Calculated properties

Calculations on MgZnO2 (R-3m) with PBEsol yield a cell volume per atom of 10 Å^3/atom.

Calculations on NbCr (Cmmm) with PBEsol yield a crystallographic density Dx of 8.358 g/cm^3, a ⟨dNN⟩ of 2.592 Å, a unit-cell edge length a of 3.096 Å, a unit-cell edge length b of 4.472 Å, a lattice parameter c of 4.158 Å and an average of the 14 shortest interatomic distances from the Cr site of 2.832 Å.

With HSE06@PBE, we obtain for cubic CsO4Cl (F-43m) (+1% uniaxial strain along [110]) a theoretical bandgap of 7.2 eV.

Calculations on zinc blende GaAs (F-43m) with SevenNet-0 (machine-learned potential) (remark: without LO-TO splitting) yield a highest-frequency Γ mode without LO–TO splitting of 217 cm⁻¹. As measured, GaAs (F-43m) has a highest zone-centre phonon of 269 cm⁻¹ (far-infrared ellipsometry).